Compound, Symmetry, Case, Method, Remark, Result, experiment
tetragonal PbSiGe2, P-4m2, in the SnSiGe2 lattice, PET-OMAD-S (machine-learned potential), -, G_VRH 23.21 GPa; VRH Young's modulus 62.40 GPa; elastic stiffness constant C11 103.5 GPa; elastic stiffness constant C12 47.11 GPa; elastic stiffness constant C13 52.17 GPa; elastic stiffness constant C33 91.89 GPa, -
trigonal Ge7Sn, P3m1, -, LDA, without LO-TO splitting, highest-frequency Γ mode without LO–TO splitting 285 cm^-1, "Ge0.875Sn0.125 (alloy, diamond cubic, biaxially strained, Fd-3m): highest zone-centre phonon 295 cm⁻¹ (film, 125 K, Raman spectroscopy)"
Ga2PAs, P3m1, -2% biaxial strain in the (10-10) plane, PET-OMat-S (machine-learned potential), without LO-TO splitting, highest-frequency Γ mode without LO–TO splitting 348 cm^-1, -
orthorhombic RuVO4, Cmmm, -, SevenNet-l3i5 (machine-learned potential), -, G_VRH 58.80 GPa; VRH Young's modulus 159.4 GPa, -